DFT results

- CsInCl3 (I4/m, no. 87): r2SCAN+D4 calculated Eg 2.20 eV; vs experiment: optical gap 3.0 eV (charge-ordered distorted double perovskite, 300 K, optical absorbance)
- orthorhombic PrScO3, r2SCAN-optimized structure: an optimally tuned hybrid (remark: 4f levels left out) calculated Eg 6.69 eV; vs experiment: band gap 4.74 eV
- Mn3O4 (I41/amd, no. 141): r2SCAN+D4 calculated Eg 1.19 eV
- CsH2PO4 (P21/m, no. 11): HSE06+D3 calculated Eg 7.23 eV
- cubic CaTiO3 (Pm-3m): SCAN calculated Eg 2.34 eV; vs experiment: CaTiO3 (perovskite, Pnma): band gap 3.56 eV
- chalcopyrite ZnSiAs2 (I-42d): r2SCANh calculated Eg 1.87 eV; vs experiment: band gap 1.7 eV (chalcopyrite, 298 K)
- monazite-type SrCrO4, r2SCAN-optimized structure: DD-RSH-CAM with spin-orbit coupling calculated Eg 6.21 eV; vs experiment: band gap 2.45 eV (monazite-type, optical absorption)
- apatite Ca5(PO4)3F: DFT (LDA) calculated Eg 5.78 eV
- Sr2ZnSn2OS6 (P-421m, no. 113), r2SCAN-optimized structure: G0W0 from r2SCAN, plus r2SCAN's shift by spin-orbit coupling calculated Eg 3.77 eV; vs experiment: band gap 3.52 eV
- corundum-type Mg4Ta2O9 (P-3c1, no. 165), r2SCAN-optimized structure: r2SCANh calculated Eg 5.73 eV
- double perovskite Sr2CaWO6 (P21/c, no. 14): PBE0 calculated Eg 5.46 eV; vs experiment: band gap 3.6 eV (powder, diffuse reflectance)
- K3B6O10Cl (R3m, no. 160), r2SCAN-optimized structure: QSGW with the vertex calculated Eg 9.73 eV
- α-FeP4 (P21/c, no. 14): DFT-HSE06 calculated Eg 2.00 eV; vs experiment: band gap 0.32 eV (monoclinic, 300 K, thermal gap, twice the resistivity activation energy, resistivity vs temperature)
- pyrite-type RuS2 (Pa-3): HSE06+D3 calculated Eg 1.88 eV; vs experiment: band gap 1.4 eV (laurite, approximate value)
- PbCl2-type ThS2 (Pnma): r2SCANh calculated Eg 1.95 eV
- ZrW2O8 (P213): HSE06+D3 (remark: D3 may have made this false) calculated Eg 5.31 eV; vs experiment: band gap 4.0 eV (powder)
- sphene (CaTiSiO5) (C2/c, no. 15): r2SCANh calculated Eg 4.41 eV
- brucite (Mg(OH)2): DFT-HSE06 calculated Eg 6.15 eV
- foordite (SnNb2O6), r2SCAN-optimized structure: G0W0 from r2SCAN calculated Eg 3.07 eV; vs experiment: band gap 2.3 eV
- InBr3 (C2/m, no. 12): revPBE+D3 calculated Eg 2.46 eV
- Cr3Si (Pm-3n): r2SCAN0 calculated Eg 0.00 eV; vs experiment: band gap 0 eV (A15, metallic, no gap)
- Na2WO4 (Fd-3m, no. 227): DFT-PBE calculated Eg 4.94 eV
- In(OH)3 (R-3, no. 148), r2SCAN-optimized structure: r2SCAN with spin-orbit coupling calculated Eg 3.57 eV; vs experiment: In(OH)3 (Im-3): band gap 5.15 eV
- CaTa2O6 (Pnma, no. 62): B3LYP calculated Eg 5.33 eV; vs experiment: CaTa2O6 (phase not stated): band gap 4.0 eV